Calculations on LaTeCl (No. 129) (-2.4% uniaxial deformation along [110]) with GGA-PBEsol (remark: without LO-TO splitting) yield a highest optical phonon frequency at Γ of 257 cm-1.

Calculations on 1T-PtSe2 (P-3m1) (+2% uniaxial strain along [0001]) with rev-vdW-DF2 (remark: without LO-TO splitting) yield a highest optical phonon frequency at Γ of 220 cm-1.

Calculations on a sheet of InGaS2 (+2% biaxial strain in its plane) with r²SCAN (remark: without LO-TO splitting) yield a highest optical phonon frequency at Γ of 320 cm-1.

With r²SCAN, we obtain for LaSc2N3 (P-3m1) (remark: without LO-TO splitting) a highest optical phonon frequency at Γ of 593 cm-1.

With PET-MAD-S 1.6+D3(BJ) (machine-learned potential), we obtain for AlB₃N₄ (No. 44) (remark: without LO-TO splitting) a highest optical phonon frequency at Γ of 1548 cm-1.

With r²SCAN, we obtain for the Mg-Au-Al compound MgAuAl (No. 216) (remark: without LO-TO splitting) a highest optical phonon frequency at Γ of 268 cm-1.

Calculations on CdZn2O3 (Imm2) (+1.5% biaxial strain in the (001) plane, other dimensions held) with PET-MAD-S 1.6 (machine-learned potential) (remark: without LO-TO splitting) yield a highest optical phonon frequency at Γ of 519 cm-1.

With rigid-ion Morse (force field), we obtain for hexagonal BaTiO₃ (No. 194) (remark: without LO-TO splitting) a highest optical phonon frequency at Γ of 821 cm-1. Experimentally, BaTiO3 (P4mm) has a highest zone-centre phonon of 515 cm⁻¹ (single crystal, Raman).